HSE06 predicts that AgHoFr₂F₆ (Fm3̄m, cubic) (remark: 4f levels left out) has a theoretical band gap of 5.13 eV.

Experimentally, SrNb2O6 (P21/c) has a band gap of 4.18 eV (powder, UV-vis diffuse reflectance absorption edge). r2SCAN gives SrNb2O6 (P63/mcm) a theoretical band gap of 4.16 eV.

HSE06 predicts that SnPt₈Rh₂ (C2/m, monoclinic) has a theoretical band gap of 0.00 eV.

HSE06 predicts that CaLi₆Cl₈ (Fm3̄m, cubic) has a theoretical band gap of 7.39 eV.

HSE06 predicts that Al₂EuSi₂O₈ (P3̄, trigonal) has a theoretical band gap of 2.97 eV.

HSE06 predicts that MgNa₂KH₅ (Immm, orthorhombic) has a theoretical band gap of 3.92 eV.

HSE06 predicts that Rb3Mn2InCl9 (P-3m1) has a theoretical band gap of 0.29 eV.

HSE06 predicts that MnH3C7O3 (P-1) has a theoretical band gap of 3.87 eV.

HSE06 gives CsDyMnBr6 (P312) (remark: 4f levels left out) a theoretical band gap of 4.86 eV.

HSE06 gives C14H22Cl4N4 (P-1) a theoretical band gap of 4.02 eV.

r2SCAN gives AuYLa (Amm2, orthorhombic) a theoretical band gap of 0.00 eV.

r²SCAN+rVV10 predicts that C₁₂H₁₅ClN₂O₅ (P1̄, triclinic) has a theoretical band gap of 3.54 eV.